Calculated properties

PET-OMAD-S (machine-learned potential) gives trigonal In$_3$PAsSb (P3m1, no. 156) a volume per atom of 29.2 Å³/atom.
GGA-PBEsol predicts that monoclinic Ge$_2$Bi$_2$Te$_5$ (Cm, no. 8) has a volume per atom of 31.3 Å³/atom.
GGA-PBE gives ZnSiO3 (C2/m) a volume per atom of 10.7 Å³/atom. In experiments on ZnSiO3 (C2/c), the volume is 11.05 Å³/atom (diffraction).
DFT-LDA predicts that cubic Sn$_3$SiC$_4$ (P$\bar{4}$3m, no. 215) has a volume per atom of 14.1 Å³/atom.
GGA-PBE predicts that monoclinic Al$_4$ScYN$_6$ (Pm, no. 6) has a volume per atom of 10.8 Å³/atom.
GGA-PBEsol predicts that cubic Ag$_2$La (Fd$\bar{3}$m, no. 227) has a volume per atom of 22.1 Å³/atom.
GGA-PBE predicts that monoclinic Ge$_3$Sn$_2$SiN$_8$ (Pm, no. 6) has a volume per atom of 13.7 Å³/atom.
PET-MAD-S 1.6 (machine-learned potential) predicts that cubic tin disulfide (Fd$\bar{3}$m, no. 227) has a volume per atom of 23.6 Å³/atom.